First-principles data

DFT (PBEsol) gives In₅GaP₅Sb (space group #156) (remark: without LO-TO splitting) an ω_max(Γ) of 341 cm^-1. LAK gives Ca₂FeTaO₆ (calcium iron tantalum oxide) (space group #123) (remark: doubtful: it includes the strain energy of another functional's geometry) an E_form of -2.92 eV per atom. r2SCAN+D3(BJ) gives ZnSiN2 (space group P-6m2) a unit cell dimension a of 3.121 Å, a c of 5.403 Å, a density of 4.424 g/cc and a mean NN distance of 1.802 Å. HSE06@PBE gives In₃P₂As (space group #44) a calculated bandgap energy of 0.94 eV. DFT (PBE) gives Pb₇S₄Se₃ (space group #166) (-2% uniaxial strain parallel to [112̄0]) a cell volume per atom of 28.1 Å³/atom. rev-vdW-DF2 gives a two-dimensional (2D) nanosheet of WSe₂ (tungsten selenide) an IP of 5.23 eV. DFT-LDA gives Cr2CN (space group R-3m) (no spin) a cell volume per atom of 7.9 Å³/atom. r2SCAN meta-GGA predicts that MgBr₂ (magnesium bromide) (space group #194) has a calculated bandgap energy of 2.99 eV. In experiments on MgBr2 (P-3m1), the band gap is 8.2 eV. DFT (PBEsol) gives Ga₂S₂Te (space group #109) (at a pressure of 4 GPa) a lowest q = 0 optical phonon frequency ν_opt (minus sign if imaginary) of 42.98 cm^-1. DFT (PBEsol) gives GdAgSSe (space group #109) a largest local spin magnetic moment μ_spin of 6.745 μB. SCAN predicts that Pb₂WReO₆ (lead tungsten rhenium oxide) (space group #225) has a density of states N(E) averaged over approximately E_F ± 0.2 eV of 0.229 states/eV per atom, a spin polarization ratio near the Fermi energy of -81.62 % and a largest local spin magnetic moment μ_spin of 1.641 μB. DFT (PBE) gives hexagonal MoP ((101̄0) in-plane biaxial strain of +2%) (remark: without LO-TO splitting) an ω_max(Γ) of 381 cm^-1. Experimentally, unstrained MoP (P-6m2) has a highest zone-centre phonon of 409 cm⁻¹ (single crystal, Raman at room temperature). PET-OMat-S (machine-learned potential) gives hexagonal NbB₂ a cell volume per atom of 9.3 Å³/atom. r2SCAN meta-GGA gives MgCd3Te4 (space group Amm2) a cell volume per atom of 34.9 Å³/atom. GFN1-xTB (tight binding) predicts that TlGa₃AlAs₅ (thallium gallium aluminum arsenide) (space group #160) has a cell volume per atom of 25.4 Å³/atom. DFT (PBE) predicts that In₂AlP₂As (space group #156) has a cell volume per atom of 25.4 Å³/atom.